DFT results

[r2SCAN meta-GGA] Y2Pt2Cu [Immm, #71]: electron-phonon coupling constant λ = 0.294, electrons' mean free path at 300 K = 8.237 nm
[DFT (PBEsol)] InGaAl3N5 [R3m]: lowest optical phonon at the zone centre (negative if imaginary) = 74.94 cm⁻¹
[mBEEF] KTlPb2Cl6 [R3]: theoretical band gap = 3.59 eV
[DFT-LDA] Sr2BaBN3 [P4/mmm]: energy of formation = -1.34 eV per atom
[DFT-LDA] LaPdGe [P63/mmc]: density of states within about 0.2 eV of the Fermi level = 0.984 states/eV per atom
[PET-OMAD-S+D3(BJ) (machine-learned potential)] MgCdHg2Te4 [P3m1]: volume = 32.9 Å³ per atom
[vdW-DF-cx] Mg2La2Ag2Si3Ge [C2] (remark: doubtful: it includes the strain energy of another functional's geometry): energy of formation = -0.52 eV per atom
[DFT-LDA] InGa3P3As [P3m1]: volume = 21.7 Å³ per atom
[DFT (PBEsol)] MoCo5 [P-62m]: density of states within about 0.2 eV of the Fermi level = 1.062 states/eV per atom, spin polarisation near the Fermi level = -16.35 %, shear modulus (Hill average) = 131.2 GPa, Young's modulus (Hill average) = 338.7 GPa, elastic constant C11 = 443.8 GPa, elastic constant C12 = 194.4 GPa
[HSE06 hybrid DFT] ZnSe [R3m], -1% biaxial strain in the (0001) plane: volume = 22.8 Å³ per atom [experiment: unstrained ZnSe (F-43m): volume 22.55 Å³/atom (diffraction)]
[r2SCAN+rVV10] Rb2SnCl6 [P-3m1]: energy of formation = -1.81 eV per atom [experiment: Rb2SnCl6 (Fm-3m): formation enthalpy -1529 kJ/mol (powder, 298 K, solution calorimetry)]
[PBEsol+D3] AgAuGa2Se4 [P2/m, #10]: mean electron mass = 0.63 electron masses
[GW (G0W0@r2SCAN)] H2InI3Br2 [P1, #1]: theoretical band gap = 4.63 eV
[r2SCAN meta-GGA] RhIn2 [Fm-3m, #225]: elastic constant C44 = 31.60 GPa, Poisson's ratio (Hill average) = 0.366, longitudinal speed of sound in a polycrystal = 4.132 km/s, transverse speed of sound in a polycrystal = 1.900 km/s, elastic Debye temperature = 230.5 K
[GFN1-xTB (tight binding)] SiC [Ama2, #40] (remark: doubtful: it relaxed to a cell whose proportions differ from the given one's by over 8%): density of states within about 0.4 eV of the Fermi level = 0.323 states/eV per atom
[HSE12s+SOC] Ti3S [R-3c]: volume = 16.6 Å³ per atom
[r2SCAN meta-GGA] Ga2AlB3N2As4 [Cm, #8]: volume = 14.6 Å³ per atom
[r2SCAN meta-GGA] La2NiSi3 [Pmm2]: energy of formation = -0.83 eV per atom
[SOGGA11] Fe3Se4 [Fd-3m, #227], under an applied pressure of 5 GPa (remark: doubtful): theoretical band gap = 0.00 eV [experiment: Fe3Se4 (C2/m) at ambient pressure: band gap 0 eV (metallic, no gap)]
[r2SCAN meta-GGA] NiPtF6 [R-3, #148], ε_biax = +1.5% in the (10-10) plane: largest spin moment on one atom = 1.737 μB, energy relative to the unstrained cell = 1.642 meV/atom, mean in-plane stress, positive in tension = 1.478 GPa
[PET-OMAD-S (machine-learned potential)] KRbNa2Cd2Te4 [C222, #21]: shear modulus (Hill average) = 6.48 GPa, Young's modulus (Hill average) = 17.28 GPa, highest zone-centre vibration of the computed cell = 217.6 cm⁻¹, Poisson's ratio (Hill average) = 0.334, longitudinal speed of sound in a polycrystal = 2.391 km/s, transverse speed of sound in a polycrystal = 1.194 km/s
[HSE03] Hg3Al3S3IBr2 [P31m] (remark: doubtful: it includes the strain energy of another functional's geometry): energy of mixing from HgAlSBr and HgAlSI in the P3m1 structure = 1.738 meV/atom
[DFT (PBEsol)] InGaAlAs3 [C2221, #20]: theoretical band gap = 0.57 eV
[r2SCAN+D3(BJ)-ATM] HfZrZnIn [I4/mmm, #139]: volume = 19.6 Å³ per atom